Experimentally, Zr (P6/mmm) has a Poisson's ratio of 0.311 (ultrasonic velocities), a longitudinal speed of sound of 4.996 km/s (polycrystal, ultrasonic interferometry at about 7-11 GPa), a transverse speed of sound of 2.616 km/s (polycrystal, ultrasonic interferometry at about 7-11 GPa) and a Debye temperature of 306.1 K (polycrystal, from elastic constants, from ultrasonic speeds at about 7-11 GPa). According to MEAM (force field), omega-phase Zr has an elastic stiffness coefficient c44 of 11.91 GPa, a Poisson's ratio (Voigt–Reuss–Hill average) of 0.370, a polycrystalline longitudinal sound velocity of 4.443 km/s, a polycrystalline transverse sound velocity of 2.015 km/s and a Debye temperature derived from elastic moduli of 236.6 K.

At the PET-MAD-S 1.6 (machine-learned potential) level, ClNSnSr [R3m] shows an elastic stiffness coefficient c44 of 6.08 GPa, a Poisson's ratio (Voigt–Reuss–Hill average) of 0.378, a polycrystalline longitudinal sound velocity of 2.692 km/s, a polycrystalline transverse sound velocity of 1.191 km/s and a Debye temperature derived from elastic moduli of 139.6 K.

At the PET-MAD-S 1.6 (machine-learned potential) level, Ca3BN2Br3 [R32] shows an elastic stiffness coefficient c44 of 11.05 GPa, a Poisson's ratio (Voigt–Reuss–Hill average) of 0.246, a polycrystalline longitudinal sound velocity of 3.550 km/s, a polycrystalline transverse sound velocity of 2.061 km/s and a Debye temperature derived from elastic moduli of 233.2 K.

According to r2SCAN, CaF2-type NiSi2 has an elastic stiffness coefficient c44 of 88.81 GPa, a Poisson's ratio (Voigt–Reuss–Hill average) of 0.338, a polycrystalline longitudinal sound velocity of 7.053 km/s, a polycrystalline transverse sound velocity of 3.490 km/s and a Debye temperature derived from elastic moduli of 495.9 K.

At the MACE-MPA-0 (machine-learned potential) level, Cu4P10Si [R3m] shows an elastic stiffness coefficient c44 of 29.52 GPa, a Poisson's ratio (Voigt–Reuss–Hill average) of 0.298, a polycrystalline longitudinal sound velocity of 5.630 km/s, a polycrystalline transverse sound velocity of 3.020 km/s and a Debye temperature derived from elastic moduli of 391.9 K.

According to Stillinger-Weber (force field), SeTe2Zn3 [P3m1] has an elastic stiffness coefficient c44 of 25.23 GPa, a Poisson's ratio (Voigt–Reuss–Hill average) of 0.321, a polycrystalline longitudinal sound velocity of 4.397 km/s, a polycrystalline transverse sound velocity of 2.259 km/s and a Debye temperature derived from elastic moduli of 252.7 K.

According to SevenNet-0 (machine-learned potential), CoNi4Si10 [R-3m] has an elastic stiffness coefficient c44 of 16.69 GPa, a Poisson's ratio (Voigt–Reuss–Hill average) of 0.435, a polycrystalline longitudinal sound velocity of 6.076 km/s, a polycrystalline transverse sound velocity of 2.054 km/s and a Debye temperature derived from elastic moduli of 293.8 K.

At the MACE-MPA-0 (machine-learned potential) level, HgMg2O4Zn [P4/mmm] shows an elastic stiffness coefficient c44 of 65.02 GPa, a Poisson's ratio (Voigt–Reuss–Hill average) of 0.344, a polycrystalline longitudinal sound velocity of 5.403 km/s, a polycrystalline transverse sound velocity of 2.635 km/s and a Debye temperature derived from elastic moduli of 390.2 K.